DFT results

NbWCr2N2 (P4/nmm), P4/nmm ordered phase, 0% dissimilar pairs | PBE | density ρ 10.29 g/cm3 | mean nearest-neighbor separation 2.068 Å | unit-cell parameter a 2.997 Å | unit cell dimension c 14.68 Å
15R-ZnS (R3m) | PBE | density ρ 4.011 g/cm3 | mean nearest-neighbor separation 2.357 Å | unit-cell parameter a 3.848 Å | unit cell dimension c 47.20 Å | shortest Zn–X distance (X any atom) 2.356 Å; vs experiment: a = 3.83, c = 46.88 Å (15-layer polytype, single crystal, single-crystal X-ray diffraction); ZnS (phase not stated): density = 4.08 g/cm³